* Ba2CeRuO6 (space group Fm-3m): r²SCAN K$_0$ 149 GPa
* trigonal FeNi$_9$Ga$_2$ (space group P$\bar{3}$m1): r²SCAN K$_0$ 206 GPa
* rhombohedral Cd$_2$In$_2$Se$_5$ (space group R3m): r²SCAN+U+rVV10 K$_0$ 44 GPa
* Na2Ti2SbO3(PO4)3 (space group P-1): r²SCAN K$_0$ 97 GPa
* hexagonal SrPd$_4$B (space group P6/mmm): r²SCAN K$_0$ 124 GPa
* RbTaW6S14 (space group P-6): r²SCAN+rVV10 K$_0$ 35 GPa
* tetragonal FeIr$_8$ (space group I4/mmm): r²SCAN K$_0$ 344 GPa
* Ba3MgAu4 (space group Cmcm): r²SCAN K$_0$ 39 GPa
* trigonal CsFe$_6$Co$_{14}$As$_6$ (space group P$\bar{3}$m1): r²SCAN K$_0$ 119 GPa
* rhombohedral Sc$_4$Hf$_3$Zr$_2$C$_6$N$_2$HF (space group R3m): r²SCAN K$_0$ 152 GPa
* monoclinic Cu$_5$Sn$_4$ (space group C2): r²SCAN K$_0$ 95 GPa
* triclinic CuNiTeSe$_3$O$_{10}$ (space group P1): r²SCAN+U+rVV10 K$_0$ 37 GPa
* monoclinic NaCa$_{12}$Sn$_4$SbTe$_{18}$ (space group Cm): r²SCAN K$_0$ 36 GPa
* ScFe2SiC (space group Cmcm): r²SCAN K$_0$ 154 GPa
* K2Sc6Se6S3 (space group P2/m): r²SCAN K$_0$ 58 GPa
* orthorhombic CsAs$_2$S$_3$ (space group Pmmn): r²SCAN K$_0$ 8 GPa
* rhombohedral SrScS$_2$ (space group R$\bar{3}$m): r²SCAN K$_0$ 76 GPa
* monoclinic yttrium orthocobaltite (space group P2$_1$/m): r²SCAN+U K$_0$ 175 GPa
* rhombohedral KIrO$_2$ (space group R$\bar{3}$m): r²SCAN K$_0$ 135 GPa
* monoclinic Rh$_2$BiSb (space group P2$_1$/m): r²SCAN+D4 K$_0$ 134 GPa
* trigonal Co$_2$NiPt$_3$ (space group P$\bar{3}$m1): r²SCAN K$_0$ 224 GPa
* monoclinic TaW$_2$Mo (space group C2/m): r²SCAN K$_0$ 278 GPa
* hexagonal CoPt (space group P6$_3$/mmc): r²SCAN K$_0$ 230 GPa
* YRh2 (space group Fd-3m): r²SCAN K$_0$ 167 GPa
* orthorhombic Na$_2$LuBiTe$_4$ (space group Imma): r²SCAN+rVV10 K$_0$ 36 GPa
* monoclinic Y$_2$Hf$_7$N$_{10}$ (space group C2/m): r²SCAN K$_0$ 186 GPa
* Ti4Ir2O (space group Fd-3m): r²SCAN K$_0$ 221 GPa; vs measured: bulk modulus = 251.8 GPa
* cubic LiMgAs (space group F$\bar{4}$3m): r²SCAN+rVV10 K$_0$ 52 GPa
* monoclinic Ba$_3$Ge$_2$N$_2$ (space group P2$_1$/m): r²SCAN+rVV10 K$_0$ 47 GPa
* rhombohedral CaHf$_2$ZrN$_4$ (space group R$\bar{3}$m): r²SCAN K$_0$ 219 GPa
* Pt3Ag2 (space group Cmcm): r²SCAN K$_0$ 193 GPa
* CaScHf3N5 (space group C2/m): r²SCAN K$_0$ 222 GPa